First-principles data

We ran LDA on a sheet of ordered GeS0.5Se1.5 and found that its density of states within about 0.2 eV of the Fermi energy is 0.278 states/eV per atom.

We ran AM05 on K4Pt2Te3Se (Cm) (+1.6% biaxial strain in the (100) plane) (remark: doubtful) and found that its electron band mass is 0.40 m_e.

When MgAt2 (P-3m1) is calculated with HSE06+D3, the bulk modulus K is 13 GPa.

When Al4Ga2P5As (Cm) is calculated with PET-OMAD-S+D3(BJ) (machine-learned potential), the bulk modulus K is 84 GPa.

When MoCa2O5 (C2) (-2.25% (001) biaxial strain) is calculated with HSE06, the maximum distance from Ca to its first-shell neighbors is 2.611 Å and the strain perpendicular to the (001) plane is 1.576 %.

We ran r²SCAN+D3(BJ) on C6H4BrNO2 (P1) (at 2 GPa) (remark: doubtful) and found that its directional harmonic mean hole mass ⟨1/mh*⟩⁻¹ is 2.235 m_e.

When BiOF (R-3m) (at 9 GPa) is calculated with HSE06, the calculated direct gap Eg,dir is 4.476 eV. In experiments on BiOF (P4/nmm) at ambient pressure, the band gap is 3.93 eV (powder, diffuse reflectance).

When Zr3O (P6322) (-1% (0001) biaxial strain) is calculated with r2SCAN, the a-axis length is 5.595 Å, the lattice constant c is 5.237 Å, the volumetric mass density is 6.775 g/cm³, the average nearest-neighbor distance is 2.266 Å, the minimum distance from O to its nearest neighbors is 2.266 Å and the maximum distance from O to its first-shell neighbors is 2.266 Å. Measurements on Zr3O (P6322) find a = 5.617, c = 5.185 Å (powder, doped, neutron diffraction).